Simulation summary

HSE06+D3(BJ) gives AgSr$_{4}$As (P2/m, #10) (in the unit cell of Ba$_{4}$AgAs) a density of states within about 0.2 eV of the Fermi level of 0.472 states/eV per atom.
DFT (r2SCAN) predicts that TaLaCa$_{2}$O$_{6}$ (R$\bar{3}$, #148) (biaxially strained by +1.6% in the (0001) plane) has a volume of 14.8 Å³/atom.
OFR2 gives InNi$_{2}$IrB (P4/mmm, #123) a density of states within about 0.2 eV of the Fermi level of 0.519 states/eV per atom.
hybrid DFT (HSE06) gives KN3 (R-3m) a volume of 20.9 Å³/atom. Experiment gives KN3 (I4/mcm) a volume of 16.62 Å³/atom (diffraction).
DFT (r2SCAN) predicts that Au$_{2}$YSi$_{2}$ (I4/mmm, #139) has a volume of 18.4 Å³/atom.
DFT-PBEsol gives ZrZnCoAl (F-43m) (remark: without LO-TO splitting) a highest zone-center phonon of 275 cm-1.
DFT-PBEsol gives AlCa$_{3}$AsO$_{3}$ (P6$_{3}$/mmc, #194) a lowest optical phonon at the zone centre (negative if imaginary) of -199.2 cm⁻¹.
DFT (LDA) gives In$_{2}$Zn$_{2}$Ag$_{2}$Te$_{3}$Se$_{3}$ (P1, #1) (remark: doubtful: it includes the strain energy of another functional's geometry) an energy of mixing from AgZnInTe3 and AgZnInSe3 in the Cm structure of 8.405 meV/atom.